Computed values

compound	space group	case	method	remark	result	experimental value
Au3 Ni4	No. 139	no spin	r2SCAN+rVV10	-	volume 13 Å³/atom	-
Sc3RhIr2Ge3	Amm2	-	SevenNet-l3i5 (machine-learned potential)	-	lowest optical phonon at the zone centre (negative if imaginary) 12.46 cm⁻¹	-
C1 S2	No. 205	-0.8% biaxial strain in the (001) plane	rev-vdW-DF2	-	volume 26 Å³/atom	-
Al1 As1 In1 P1	No. 25	-	AM05	-	electron effective mass 0.11 m_e	-
Bi1 K1 Mg1	No. 129	-	DFT (PBEsol)	-	volume 33 Å³/atom	-
C1 Nb2	No. 164	-	BLYP	-	density of states within about 0.2 eV of the Fermi level 0.506 states/eV per atom; mean Fermi velocity 2.844 10⁵ m/s	-
ScNaSnS4	Imma	on the lattice of ScAgSnS4	DFT (PBEsol)	doubtful	hole mass (harmonic mean over directions) 0.538 m_e	-
Hf4 S2 Se10 Ti1 Zr1	No. 1	+2% biaxial strain in the (001) plane	HSE06+D3(BJ)	-	calculated smallest direct gap 1.102 eV	-
As1 Ga2 In3 Sb4	No. 119	-	DFT (PBEsol)	-	formation energy -0.1 eV/atom	-
B1 Co1	No. 187	on the lattice of RuB	WC	-	magnetic moment 0.2 μB/atom	-
Cu1 La1 O1 S1	No. 160	-	r2SCAN meta-GGA	-	calculated smallest direct gap 2.719 eV	Cu1 La1 O1 S1 (P4/nmm): band gap = 3.1 eV
C1 O2	No. 64	-	optB86b-vdW	-	lowest optical phonon at the zone centre (negative if imaginary) 64.37 cm⁻¹	-
chalcopyrite ZnSiAs₂	-	-2.4% biaxial strain in the (110) plane	HSE06 hybrid DFT	-	calculated band gap 1.5 eV	unstrained ZnSiAs2 (I-42d): band gap = 1.7 eV
S2 Te1 Zr1	No. 6	+3% biaxial strain in the (001) plane, other dimensions held	r2SCAN+D3(BJ)	-	mean distance to the nearest neighbour 2.483 Å; shortest distance from S to its first shell of neighbours 2.059 Å; longest distance from S to its first shell of neighbours 3.303 Å	-
infinite-layer SrCuO₂	-	-3.6% biaxial strain in the (100) plane	vdW-DF	-	volume 14 Å³/atom	-
UIrSn2	Immm	-	DFT (PBEsol)	-	volume 22 Å³/atom	-
C₁₂H₁₀CuN₁₂	No. 2	-	PBE0-1/3	-	magnetic moment 0.0 μB/atom	-
Co2 Ni4 Pd1 Pt1	No. 25	-	DFT-LDA	-	magnetic moment 0.9 μB/atom	-
Ag1 Cu4 Ni1 Sn2	No. 25	-	MACE-MPA-0 (machine-learned potential)	without LO-TO splitting	highest zone-center phonon 194 cm-1	-
Cu1 Sb1 Sr2	No. 225	-	PET-OMat-S (machine-learned potential)	-	formation energy -0.5 eV/atom	-
Cs2AuBi	Cmcm	-	r2SCAN meta-GGA	-	hole mass (harmonic mean over directions) 1.357 m_e; shear modulus (Hill average) 4.16 GPa; Young's modulus (Hill average) 11.26 GPa; Poisson's ratio (Hill average) 0.352; longitudinal speed of sound in a polycrystal 1.710 km/s	-
Co4Pd	R-3m	spins ferromagnetic	DFT (PBEsol)	-	volume 11 Å³/atom	-
As4 Cs1 N3 O6	No. 191	+3.6% shear strain between [1-100] and [11-20]	CAM-B3LYP	-	calculated smallest direct gap 7.500 eV	-
C1 Si1 Sn1 V1	No. 25	-	r2SCAN meta-GGA	-	density 4.803 g/cm³; mean distance to the nearest neighbour 2.214 Å; lattice constant a 3.241 Å; lattice constant b 3.416 Å; lattice constant c 13.10 Å; mean distance from the V site to its 4 nearest neighbours 2.610 Å	-
Nb2CSe2	R-3m	started as R-3m	HSE06+D3(BJ)	-	formation energy -0.9 eV/atom	-
Fe2 O7 P2	No. 14	-	HISS	-	calculated band gap 5.4 eV	-
rutile SnO₂	-	-2.25% biaxial strain in the (100) plane, other dimensions held	HSE06 hybrid DFT	-	electron effective mass 0.25 m_e	unstrained SnO2 (P42/mnm): electron mass = 0.3 m_e (density-of-states)
C₈H₇BrO₂Ru	No. 2	-	HSE06+D3(BJ)	doubtful: it includes the strain energy of another functional's geometry	formation energy -0.3 eV/atom	-
TeSe	P63mc	-	PET-OMAD-S (machine-learned potential)	-	volume 42 Å³/atom	-
Ge1 Li2 Pb1 Se4	No. 121	-	DFT (PBEsol)	doubtful	electron effective mass 0.32 m_e	-
C1 Ge1 Si4	No. 156	-	DFT-LDA	-	density of states within about 0.4 eV of the Fermi level 0.286 states/eV per atom	-
ZrAu2Al	P63/mmc	-	r2SCAN meta-GGA	-	calculated band gap 0.0 eV	-